Simulation summary

PtNiPd$_2$Ge$_4$ (space group Pm) | GGA-PBEsol | cell volume per atom: 15.3 Å3/atom
SrC$_2$-II | RPBE | cell volume per atom: 20.5 Å3/atom [experiment: volume 19.25 Å³/atom (diffraction)]